When AlTi$_2$C MAX phase is calculated with AM05, the density of states within about 0.4 eV of the Fermi level is 0.393 states/eV per atom.

When CaMgAgAu$_4$ intermetallic [I$\bar{4}$m2, tetragonal] is calculated with PBEsol, the volume is 18.9 Å³/atom.

When a neutral Ga-on-Mn antisite in Mn2ZnGa [P4/mmm] (32-atom cell) is calculated with PBEsol, the density of states within about 0.4 eV of the Fermi level is 0.548 states/eV per atom, the spin polarisation near the Fermi level is -27.34 % and the largest spin moment on one atom is 2.616 μB.

We ran PBEsol on a $\mathrm{V_{Rh}}$[0] center in Sr$_3$Rh$_2$Cu intermetallic [R$\bar{3}$c, rhombohedral] (24-atom supercell, referenced to the pure elements) and found that its formation energy is 0.42 eV.

We ran HSE06 on magnesium cadmium zinc oxide (Mg$_2$CdZn$_5$O$_8$) [P3m1, trigonal] and found that its lattice constant a is 3.290 Å and its lattice constant c is 21.19 Å.

We ran PBEsol on In$_5$PAs$_4$ [I4/mmm, tetragonal] and found that its density of states within about 0.2 eV of the Fermi level is 0.536 states/eV per atom.

When a $\mathrm{Ni_{Mn}}$ center in MnRh$_2$Ga intermetallic [Fm$\bar{3}$m, cubic] (x_Ni = 12.5%) is calculated with PBEsol, the density of states within about 0.4 eV of the Fermi level is 0.619 states/eV per atom, the spin polarisation near the Fermi level is 58.43 %, the net spin moment of the cell is 30.82 μB and the largest spin moment on one atom is 3.485 μB.

When a $\mathrm{Pt_{Cu}}$ center (site 2 of 3) in Sr$_4$Cu$_3$Ga intermetallic [Pmm2, orthorhombic] (substituted fraction x = 1/12) is calculated with r2SCAN, the density of states within about 0.4 eV of the Fermi level is 0.636 states/eV per atom.

When a $\mathrm{Ga_{As}}$ center (5-fold site) in lanthanum rhodium cobalt arsenide (LaRhCoAs$_2$) [P4/nmm, tetragonal] (x_Ga = 25%) is calculated with MS0, the density of states within about 0.4 eV of the Fermi level is 0.454 states/eV per atom.

We ran HSE06 on a $\mathrm{Lu_{Bi}}$ center in Bi$_2$Si$_3$O$_9$ [P6$_3$/m, hexagonal] (substituted fraction x = 1/4) and found that its theoretical widest gap near the Fermi level is 4.944 eV and its theoretical gap between filled and empty levels is 4.944 eV.

When Ba$_2$SiO$_2$S$_2$ [P2$_1$/m, monoclinic] is calculated with r²SCAN+D4, the volume is 21.8 Å³/atom.

When a $\mathrm{Ga_{Ti}}$ center in ilmenite-type nickel titanium oxide (substituted fraction x = 1/8) is calculated with r²SCAN+rVV10 (remark: not the ground state), the net spin moment of the cell is 15 μB and the largest spin moment on one atom is 1.641 μB.

We ran r2SCAN on the (10$\bar{1}$0) surface of Ti$_2$V$_4$W$_3$ intermetallic [P$\bar{3}$m1, trigonal] (11.3 Å slab) (remark: doubtful: a missing or small moment may come from starting with too little spin, or none) and found that its surface energy is 3.01 J/m2.

When Zr$_4$AsSe$_5$ [C2/m, monoclinic] is calculated with SevenNet-0 (machine-learned potential), the formation energy is -1.30 eV/atom.

We ran r2SCAN on cadmium zinc telluride (Cd$_3$Zn$_2$Te$_5$) [Cm, monoclinic] and found that its electron effective mass is 0.10 m_e.

We ran PBEsol on epsilon-indium monoselenide and found that its theoretical widest gap near the Fermi level is 0.256 eV and its theoretical gap between filled and empty levels is 0.256 eV. Experimentally, InSe (P-6m2) has a band gap of 1.31 eV (4 K, near-band-edge photoluminescence peak).

When a thin (11$\bar{2}$0)-oriented layer of barium strontium copper silicide (BaSrCu$_2$Si$_2$) (with a thickness of about 8 Å) is calculated with PBEsol, the work function is 3.23 eV.

We ran HSE06 on the (11$\bar{2}$0) surface of LaBaNO [R3m, rhombohedral] (5.7 Å slab) and found that its ionization potential is 2.66 eV.

When the (101) surface of RhPdBi4 [P4/mmm] (11.6 Å film) is calculated with HSE12s, the theoretical band gap is 0.00 eV.

We ran LDA on the (010) surface of Zn$_3$MgSSe$_3$ [Cm, monoclinic] (6.0 Å slab) and found that its electron affinity is 3.92 eV.

We ran HSE06 on a thin (110)-oriented layer of scandium gallium oxide (Sc$_3$GaO) (thickness ≈ 13 Å, indices referred to the ordered cell, Bi substituted for the outermost Sc) and found that its density of states within about 0.2 eV of the Fermi level is 0.270 states/eV per atom.

We ran PBEsol+DMFT on titanium tungsten nitride (TiW$_3$N$_4$) [Imm2, orthorhombic] and found that its largest lasting moment of a d shell in the paramagnet is 0.045 μB and its largest instantaneous moment of a d shell is 1.448 μB.

We ran HISS on a free-standing 2D crystal of phosphonium bromide [P4/nmm, tetragonal] (number of layers: 1) and found that its electron effective mass is 0.93 m_e.

When a $\mathrm{P_{Ga}}$[0] center (next to 2 P and 2 Sb) in Ga$_8$P$_5$Sb$_3$ [R3, rhombohedral] (32-atom supercell, referenced to the pure elements) is calculated with PET-OMat-S (machine-learned potential), the formation energy is 1.19 eV.